Au3Sr7 (space group #186) was studied in PBE, where its volume equals 38.9 Å³ per atom. When it is measured, the volume is 38.00 Å³/atom (diffraction).

Within r²SCAN+rVV10, K2HfF6 (space group Fm-3m) is found to have a formation energy of -3.65 eV per atom.

BaThO3 (space group Pnma) was studied in PBE, where its volume equals 18.5 Å³ per atom. Measurements on BaThO3 (Pm-3m) find a volume of 17.98 Å³/atom (diffraction).

Within rev-vdW-DF2, AgAs4O6Br (space group #160) is found to have a density of 4.59 g/cm³ and an energy above competing phases of 92 meV/atom.

SnRhHo (space group #189) was studied in r2SCAN, where its formation energy equals -0.97 eV per atom.

Within PBE, Cu2La (space group #191) is found to have a density of 7.03 g/cm³, an energy above competing phases of -52 meV/atom, a cohesive energy of 3.98 eV/atom and a states at Fermi level of 0.63 per eV per atom.

CaPtO6H6 (space group #146) was studied in r²SCAN+rVV10, where its magnetic moment equals 0.00 μB per atom.

NiSrGe2As (space group #107) was studied in r2SCAN, where its magnetic moment equals 0.00 μB per atom.

Within r2SCAN, Bi5Tl3Sr2 (space group #65) is found to have a calculated band gap of 0.00 eV.

Within HSE06, BaXeF8 (space group #89) is found to have a calculated least direct gap of 4.72 eV, a calculated band gap with spin-orbit coupling of 4.40 eV, a density of 4.66 g/cm³ and an energy above competing phases of 24 meV/atom.

Within HSE06, PbAgTm (space group #189) (remark: 4f levels left out) is found to have a calculated band gap of 0.00 eV.

LaNa3I6 (space group #146) was studied in r2SCAN, where its volume equals 40.9 Å³ per atom.

LaPBr (space group C2/m) was studied in r²SCAN+rVV10, where its density equals 4.75 g/cm³, its energy above competing phases equals 116 meV/atom and its cohesive energy equals 4.83 eV/atom.

Within r2SCAN, CuSrSF (space group #129) is found to have an electronic permittivity by r2SCAN of 4.90.

Cr4Na3F12 (space group #148) was studied in r²SCAN+U+rVV10, where its volume equals 12.9 Å³ per atom.

CuLaO3 (space group #167) was studied in PBE, where its largest atomic moment equals 0.24 μB, its magnetisation equals 0.00 T, its size of the spin polarisation at Fermi level equals 0.0 % and its lead of parallel spins over the best other order equals -1 meV per magnetic atom.